Crystal	Space group	System	Functional	Volume [Å³/atom]	observed
BiBr2I	C2/m	-	HSE06+D3	40	-
COSc2	R-3m	-	r2SCAN	14	-
Ga4N3P	R3m	external pressure of 6 GPa	PET-OMAD-S (machine-learned potential)	13	-
B4ScZr	P6/mmm	-	HSE06	10	-
F12MnSnTl4	R-3m	(0001) plane strained biaxially by +0.5%	r2SCAN	17	-
NpCuPO	P4/nmm	-	PET-OMat-S (machine-learned potential)	15	volume 14.57 Å³/atom (100 K, diffraction)
CdGa4P4Se	R3m	-	PET-OMAD-S (machine-learned potential)	21	-
HfO8Zr3	P422	-	MS-B86bl	11	-